{"formula": "LaOsSi3", "sg": "I4mm", "case": "-1% biaxial strain in the (001) plane", "xc": "SCAN", "near-Fermi-level density of states (DOS, window half-width ≈ 0.2 eV) [states/eV per atom]": 0.344, "E_strained − E_unstrained [meV/atom]": 2.624, "average in-plane stress (tensile positive) [GPa]": -2.351}
{"formula": "AgZn₅", "sg": "P-62m", "xc": "WC", "near-Fermi-level density of states (DOS, window half-width ≈ 0.2 eV) [states/eV per atom]": 0.162}
{"formula": "TaNi₅", "sg": "P-62m", "case": "-3% [0001] uniaxial strain", "xc": "PBEsol", "remark": "doubtful: the average over energy may be far from the value at the Fermi level itself, and can even change the other way", "near-Fermi-level density of states (DOS, window half-width ≈ 0.2 eV) [states/eV per atom]": 0.735}
{"formula": "AuAg", "sg": "Pmmn", "xc": "PBEsol", "near-Fermi-level density of states (DOS, window half-width ≈ 0.2 eV) [states/eV per atom]": 0.334, "GH [GPa]": 34.00, "Young's modulus (Voigt–Reuss–Hill average) [GPa]": 94.63, "polycrystalline Poisson's ratio ν (Hill average)": 0.392, "polycrystalline P-wave velocity [km s⁻¹]": 3.558, "transverse elastic wave velocity in the polycrystal [km s⁻¹]": 1.502}
{"formula": "InAl₃As₄", "sg": "I4/mmm", "xc": "HSE06", "near-Fermi-level density of states (DOS, window half-width ≈ 0.2 eV) [states/eV per atom]": 0.396}
{"formula": "Mn₂Al₂Ge", "sg": "P-3m1", "xc": "LDA", "near-Fermi-level density of states (DOS, window half-width ≈ 0.2 eV) [states/eV per atom]": 0.726, "spin polarisation of the electronic states near the Fermi level [%]": -1.82, "largest on-site spin moment [Bohr magnetons]": 1.842}
{"formula": "MgYCo₄", "sg": "F-43m", "xc": "LDA", "near-Fermi-level density of states (DOS, window half-width ≈ 0.2 eV) [states/eV per atom]": 1.479, "spin polarisation of the electronic states near the Fermi level [%]": -37.44, "largest on-site spin moment [Bohr magnetons]": 0.595, "experiment": "ordered moment 1 μB (for Co, spontaneous magnetization per Co atom)"}
{"formula": "PdCuGa₂", "sg": "P4/mmm", "xc": "PBEsol", "near-Fermi-level density of states (DOS, window half-width ≈ 0.2 eV) [states/eV per atom]": 0.227, "Fermi-surface average of vF [10⁵ m/s]": 10.51, "intraband plasma frequency ωp (isotropic average) [eV]": 7.435, "Drude plasma frequency for light polarized in the basal plane [eV]": 7.329, "bare c-axis plasma frequency ωp,c [eV]": 7.643, "direction-averaged ρλ [10⁻¹⁶ Ω m²]": 10.44}
{"formula": "cubic perovskite BaMoO₃", "sg": "Pm-3m", "case": "-1% [111] uniaxial strain", "xc": "HSE12s+SOC", "near-Fermi-level density of states (DOS, window half-width ≈ 0.2 eV) [states/eV per atom]": 0.324, "E_strained − E_unstrained [meV/atom]": 0.756, "σ (uniaxial, tension positive) [GPa]": -2.115}
{"formula": "LaZr₂Ir₂", "sg": "I4/mmm", "case": "P = 2 GPa", "xc": "MS2", "near-Fermi-level density of states (DOS, window half-width ≈ 0.2 eV) [states/eV per atom]": 0.730}
{"formula": "Cu₂HfP₂", "sg": "P-3m1", "xc": "HSE03", "near-Fermi-level density of states (DOS, window half-width ≈ 0.2 eV) [states/eV per atom]": 0.085}
{"formula": "MnFe₂Ni", "sg": "I4/mmm", "case": "+1% (001) biaxial strain", "xc": "HSE12s", "remark": "doubtful: the run may have ended in a false, metastable or unconverged electronic or spin state", "near-Fermi-level density of states (DOS, window half-width ≈ 0.2 eV) [states/eV per atom]": 0.470, "spin polarisation of the electronic states near the Fermi level [%]": -50.62, "E_strained − E_unstrained [meV/atom]": 1.661}
{"formula": "AuAgIn₃Sn", "sg": "Pmm2", "case": "P = 1.5 GPa", "xc": "r2SCAN", "near-Fermi-level density of states (DOS, window half-width ≈ 0.2 eV) [states/eV per atom]": 0.347}
{"formula": "Ti₂Al", "sg": "P6₃/mmc", "case": "cell parameters taken from Ti₂Sn", "xc": "rMS-RPBEl", "near-Fermi-level density of states (DOS, window half-width ≈ 0.2 eV) [states/eV per atom]": 1.272}
{"formula": "Ta₂ZnAl", "sg": "I4/mmm", "xc": "SCAN", "near-Fermi-level density of states (DOS, window half-width ≈ 0.2 eV) [states/eV per atom]": 0.441}
{"formula": "HfPdIn₂", "sg": "P4/mmm", "xc": "HSE06", "near-Fermi-level density of states (DOS, window half-width ≈ 0.2 eV) [states/eV per atom]": 0.307, "Fermi-surface average of vF [10⁵ m/s]": 7.464}
{"formula": "MnFeAl₂", "sg": "P4/mmm", "case": "+1% (100) biaxial strain", "xc": "r²SCAN-L", "near-Fermi-level density of states (DOS, window half-width ≈ 0.2 eV) [states/eV per atom]": 0.675, "Fermi-surface average of vF [10⁵ m/s]": 2.785, "spin polarisation of the electronic states near the Fermi level [%]": -57.89, "largest on-site spin moment [Bohr magnetons]": 2.376}
{"formula": "InSn", "sg": "Pm-3m", "xc": "HSE06", "near-Fermi-level density of states (DOS, window half-width ≈ 0.2 eV) [states/eV per atom]": 0.412, "Fermi-surface average of vF [10⁵ m/s]": 16.14}
{"formula": "VO₂", "sg": "Fm-3m", "case": "cell parameters taken from CrO₂", "xc": "SCAN+rVV10", "near-Fermi-level density of states (DOS, window half-width ≈ 0.2 eV) [states/eV per atom]": 0.601, "Fermi-surface average of vF [10⁵ m/s]": 1.532, "spin polarisation of the electronic states near the Fermi level [%]": 100, "largest on-site spin moment [Bohr magnetons]": 1.151}
{"formula": "Mn2AlPb", "sg": "I4mm", "xc": "LDA", "near-Fermi-level density of states (DOS, window half-width ≈ 0.2 eV) [states/eV per atom]": 0.719, "Fermi-surface average of vF [10⁵ m/s]": 1.857}
{"formula": "Zr₆RuIn₂", "sg": "P-62m", "xc": "r2SCAN", "near-Fermi-level density of states (DOS, window half-width ≈ 0.2 eV) [states/eV per atom]": 1.121}
{"formula": "PdNiSn₄", "sg": "R-3m", "case": "cell parameters taken from CoNiSn₄", "xc": "r²SCAN+rVV10", "near-Fermi-level density of states (DOS, window half-width ≈ 0.2 eV) [states/eV per atom]": 0.335}
{"formula": "CaPd₂GeSi", "sg": "I4mm", "xc": "r2SCAN", "near-Fermi-level density of states (DOS, window half-width ≈ 0.2 eV) [states/eV per atom]": 0.496, "intraband plasma frequency ωp (isotropic average) [eV]": 5.376, "Drude plasma frequency for light polarized in the basal plane [eV]": 5.223, "bare c-axis plasma frequency ωp,c [eV]": 5.671, "direction-averaged ρλ [10⁻¹⁶ Ω m²]": 11.08, "basal-plane ρλ [10⁻¹⁶ Ω m²]": 10.80}
{"formula": "MgRhSi", "sg": "P-62m", "xc": "BLYP", "near-Fermi-level density of states (DOS, window half-width ≈ 0.2 eV) [states/eV per atom]": 0.399}